{"compound": "boron monoselenide (BSe)", "space_group": "#42", "system": "isolated sheet, 1 ML", "method": "r2SCAN+D3(BJ)", "cleaving energy [J/m2]": 0.28}
{"compound": "VCdO3", "space_group": "#2", "method": "HSE06+D3(BJ)", "E_form [eV/atom]": -1.86}
{"compound": "FeCuCa2O3Se", "space_group": "#129", "lab value": "FeCuCa2O3Se (P-42m): ordered moment 4.02 μB (for Fe, 8 K, neutron powder diffraction)", "method": "HSE03", "largest local magnetic moment (spin contribution) [μ_B]": 4.030}
{"compound": "InAlNSb", "space_group": "P3m1", "system": "(11-20) surface, 5.8 Å film", "method": "HSE06", "calculated minimum direct band gap [eV]": 0.784}
{"compound": "2H-copper aluminum oxide", "system": "Br_O, 1/16 substitution", "method": "r²SCAN", "total spin moment m_s of the cell [μ_B]": 0.938, "largest local magnetic moment (spin contribution) [μ_B]": 0.178}
{"compound": "TiRhPtZn", "space_group": "I-4m2", "system": "(100) surface, 10.0 Å film", "method": "r²SCAN", "surface energy [J/m2]": 2.37}
{"compound": "IrMn8Nb3", "space_group": "#156", "method": "optB86b-vdW", "electronic DOS in a window of about ±0.4 eV centered on the Fermi energy [states/eV per atom]": 1.275}
{"compound": "In2Ti5", "space_group": "#12", "system": "Ga_In, 1/8 substitution", "method": "r2SCAN+D3(BJ)+SOC", "remark": "doubtful: it includes the strain energy of another functional's geometry", "substitution energy [eV]": -0.51}
{"compound": "W2B2C", "space_group": "#44", "method": "PET-MAD-S 1.6 (machine-learned potential)", "E_form [eV/atom]": 0.27}
{"compound": "InYSe3(11-20) slab", "space_group": "#161", "system": "14.1 Å slab", "method": "r²SCAN", "EA [eV]": 4.79}
{"compound": "OsBa2H6(111) slab", "space_group": "#225", "system": "9.2 Å slab", "method": "rVV10", "remark": "doubtful: it includes the strain energy of another functional's geometry", "surface energy [J/m2]": 0.54}
{"compound": "Pt8Co3Fe5", "space_group": "#6", "system": "Ga_Fe (site 3 of 5), 1/10 substitution", "method": "r²SCAN", "cell length a [Å]": 5.456, "b [Å]": 3.696, "c-axis length [Å]": 11.27, "average bond length at the dopant site (12 nearest neighbors) [Å]": 2.717, "volume change per atom [%]": 0.447}